First-principles data

Formula; Symmetry; Case; Functional; Volume [Å³ per atom]; expt.
BaHfZn2; P4/mmm; -; DFT (r2SCAN); 23.5; -
hexagonal close-packed Tl; -; -; DFT (r2SCAN); 30.2; volume 28.57 Å³/atom (297 K, diffraction)
B2O6PbSi; R-3; -; SevenNet-0 (machine-learned potential); 10.7; -
Al3As4In; Amm2; biaxially strained by -1% in the (010) plane; SevenNet-l3i5+D3(BJ) (machine-learned potential); 24.0; -
cubic AlN; F-43m; -; TPSS; 10.6; AlN (P63mc): volume 10.43 Å³/atom (diffraction)
cubic Br3CsPb; -; biaxially strained by -2% in the (111) plane; AM05; 41.4; unstrained Br3CsPb (Pm-3m): volume 40.45 Å³/atom (diffraction)
Ag3Ta; Pm-3m; uniaxial [111] strain of -3%; AM05; 16.9; -
Al2BaO6Zr; R32; P = 2 GPa; rigid-ion Morse (force field); 10.8; -
FePd6Pt; P4/mmm; -; DFT (PBEsol); 14.4; -
wurtzite InSb; -; biaxially strained by +2.4% in the (11-20) plane; rSCAN; 36.5; unstrained InSb (F-43m): volume 34.12 Å³/atom (diffraction)
TiW; Cmmm; biaxially strained by -1% in the (001) plane; revPBE; 16.3; -
IrRu; P4/mmm; -; DFT (PBEsol); 13.7; -
TaAs; I41md; -; DFT (PBEsol); 17.1; -
rutile SnO2; P42/mnm; +2.4% biaxial strain in the (110) plane; PET-MAD-S 1.6 (machine-learned potential); 12.6; unstrained SnO2 (P42/mnm): volume 11.91 Å³/atom (diffraction)
N2NbTa; P-6m2; -; MACE-MPA-0 (machine-learned potential); 10.9; -
wurtzite GaP; P63mc; -; revPBE; 21.2; GaP (F-43m): volume 20.24 Å³/atom (diffraction)
SnNbGe2; Pmm2; -; DFT (PBEsol); 23.9; -
CuNiSn2; P-3m1; -; SevenNet-0 (machine-learned potential); 18.3; -
S2SeSn3; C2/m; uniaxial [001] strain of -2%; rev-vdW-DF2; 24.9; -
CsI6Li4Rb; C2/m; -; PET-OMAD-S (machine-learned potential); 34.7; -
GaAlAs2; P3m1; -; GFN1-xTB (tight binding); 22.8; -
Al2I2P2Zn; C2; -; MACE-MPA-0 (machine-learned potential); 29.6; -
Lu2O3; R-3c; -; DFT (r2SCAN); 13.7; Lu2O3 (I213): volume 13.94 Å³/atom (diffraction)
GaLaPb; P63/mmc; -; MACE-MPA-0 (machine-learned potential); 28.6; -
Ti3Co3Ge2Si; P-6; -2% biaxial strain in the (0001) plane; SevenNet-0 (machine-learned potential); 13.3; -
AlLa2O6Sc; P4/mmm; P = 3 GPa; MACE-MPA-0 (machine-learned potential); 12.1; -
alpha-quartz SiO2; P3121; -; DFT (PBEsol); 12.9; volume 12.55 Å³/atom (diffraction)
CNNbTa; R3m; -; PET-MAD-S 1.6 (machine-learned potential); 11.1; -
NiAu7; Fm-3m; -; PET-OMat-S (machine-learned potential); 17.1; -
Ba2LaO6Ta; R-3; biaxially strained by +4.5% in the (0001) plane; PET-OMAD-S (machine-learned potential); 17.0; -
InN4Sc2Y; Pmm2; biaxially strained by +2.4% in the (001) plane; DFT (PBE); 13.1; -
δ′-NbN; P63/mmc; -; DFT (PBEsol); 10.4; volume 10.55 Å³/atom (diffraction)